* BiAlPAs (space group P3m1, #156): PET-OMAD-S (machine-learned potential) volume 27.4 Å³ per atom
* EuIr2Ga2 (space group P4/nmm, #129): PBE+U lattice constant a 4.316 Å, lattice constant c 10.35 Å
* Al2PAs (space group P3m1), +3.6% biaxial strain in the (0001) plane: HSE06@PBE calculated smallest direct gap 1.934 eV
* Ag3Cu2NiSn2 (space group R3m), at 12 GPa: DFT-PBEsol volume 14.7 Å³ per atom
* Cd3ZnO4 (space group Pm-3m, #221): DFT (LDA) (remark: doubtful) density of states within about 0.2 eV of the Fermi level 0.049 states/eV per atom
* Ti2TaWCo8 (space group R3m, #160), -1% biaxial strain in the (0001) plane: DFT-PBE density of states within about 0.4 eV of the Fermi level 1.505 states/eV per atom, spin polarisation near the Fermi level -8.53 %, largest spin moment on one atom 0.312 μB, energy relative to the unstrained cell 3.801 meV/atom, mean in-plane stress, positive in tension -4.772 GPa
* Y3Mn6NiC2 (space group P63/mmc, #194): DFT-PBE net moment 1.05 μB per atom
* Pt2CoIrSi4 (space group Pm, #6): PET-OMat-S (machine-learned potential) (remark: without LO-TO splitting) top optical phonon 451 cm⁻¹
* Ga2O3 (gallium oxide) (space group Ia-3, #206): DFT-PBEsol mean electron mass 0.23 electron masses [measured: Ga2O3 (β, C2/m): electron mass 0.28 m_e (single crystal, approximate)]
* Pb5SSeTe3 (space group I4mm, #107), -1.6% uniaxial strain along [001]: PET-MAD-S 1.6 (machine-learned potential) volume 32.0 Å³ per atom
* Hf4SiC (space group Imma): rev-vdW-DF2 density of states within about 0.4 eV of the Fermi level 0.590 states/eV per atom
* Cs2MnSnTe4 (space group Fddd, #70), +1.2% uniaxial strain along [010]: MACE-MPA-0 (machine-learned potential) volume 44.7 Å³ per atom [measured: unstrained Cs2MnSnTe4 (Fddd): volume 41.67 Å³/atom (diffraction)]
* SrInBi (space group P63/mmc, #194): DFT-PBEsol density of states within about 0.2 eV of the Fermi level 0.379 states/eV per atom
* LaTaN2O (space group Fmmm), -1% uniaxial strain along [010]: DFT-r2SCAN (remark: doubtful) hole mass (harmonic mean over directions) 0.317 m_e
* MgLa2GeO6 (space group P4/mmm, #123): DFT-PBEsol volume 11.4 Å³ per atom
* CaLaAuSi3 (space group Amm2, #38), on the lattice of BaLaAuSi3: DFT-PBE (remark: doubtful) density of states within about 0.4 eV of the Fermi level 0.426 states/eV per atom